With PBE, we obtain for cubic CoSe2 in Pa-3 a DOS within ~0.4 eV of E<sub>F</sub> of 0.754 states/eV per atom.
With LDA, we obtain for Zr2Ir in I4/mcm a DOS within ~0.4 eV of E<sub>F</sub> of 1.125 states/eV per atom.
With LDA, we obtain for TaNbC in P3m1, trigonal (1 + 1 superlattice) a DOS within ~0.4 eV of E<sub>F</sub> of 0.400 states/eV per atom.
Calculations on K3Ba in Fm-3m with PBEsol yield a DOS within ~0.4 eV of E<sub>F</sub> of 1.194 states/eV per atom, a modulus of rigidity (Hill average) of 1.57 GPa, a Hill-averaged Young's modulus of 4.26 GPa, a maximum phonon frequency at Γ (simulation cell) of 81.16 cm^-1, a mixing energy relative to K and Ba in the Im-3m structure of 132.8 meV/atom and a Poisson's ratio (Voigt–Reuss–Hill average) of 0.354.
With PBEsol, we obtain for NbW in P4/mmm, tetragonal (3 + 3 superlattice) a DOS within ~0.4 eV of E<sub>F</sub> of 0.628 states/eV per atom, a direction-averaged Drude plasma frequency of 7.145 eV, an in-plane Drude plasma frequency of 7.587 eV, a free-carrier plasma energy in the c direction of 6.168 eV, a direction-averaged ρλ of 7.708 10⁻¹⁶ Ω m² and a basal-plane ρλ of 6.885 10⁻¹⁶ Ω m².
With PBEsol, we obtain for TiNbC<sub>2</sub> in P4/mmm, tetragonal a DOS within ~0.4 eV of E<sub>F</sub> of 0.315 states/eV per atom, a modulus of rigidity (Hill average) of 210.6 GPa, a Hill-averaged Young's modulus of 510.5 GPa, a maximum phonon frequency at Γ (simulation cell) of 617.4 cm^-1, a mixing energy relative to TiC and NbC in the Fm-3m structure of -31.71 meV/atom and a Poisson's ratio (Voigt–Reuss–Hill average) of 0.212.
Calculations on B2 ruthenium monoaluminide in Pm-3m, cubic with PBE yield a DOS within ~0.4 eV of E<sub>F</sub> of 0.756 states/eV per atom.
Measurements on Ta (Im-3m) find a shear modulus of 68.6 GPa (bcc), a Young's modulus of 186 GPa (body-centered cubic, 298 K), a C11 of 266 GPa (single crystal, 298 K, ultrasonic pulse superposition), a C12 of 158 GPa (bcc, single crystal) and a C44 of 82.5 GPa (single crystal, 293 K, adiabatic). With PBE, we obtain for bcc tantalum metal a DOS within ~0.4 eV of E<sub>F</sub> of 1.305 states/eV per atom, a modulus of rigidity (Hill average) of 64.68 GPa, a Hill-averaged Young's modulus of 174.9 GPa, an elastic modulus C<sub>11</sub> of 267.4 GPa, an elastic modulus C<sub>12</sub> of 161.6 GPa and an elastic modulus C<sub>44</sub> of 74.00 GPa.
With PBEsol, we obtain for YHg in Pm-3m, cubic (remark: doubtful: the average over energy may be far from the value at the Fermi level itself, and can even change the other way) a DOS within ~0.4 eV of E<sub>F</sub> of 0.960 states/eV per atom.
Calculations on Li<sub>3</sub>La in Pm-3m, cubic with AM05 yield a DOS within ~0.4 eV of E<sub>F</sub> of 1.363 states/eV per atom and a maximum phonon frequency at Γ (simulation cell) of 278.3 cm^-1.
Calculations on Al4As3N in P-43m with LDA (remark: doubtful) yield a DOS within ~0.4 eV of E<sub>F</sub> of 0.073 states/eV per atom.
Calculations on rock-salt hafnium monocarbide with WC yield a DOS within ~0.4 eV of E<sub>F</sub> of 0.151 states/eV per atom.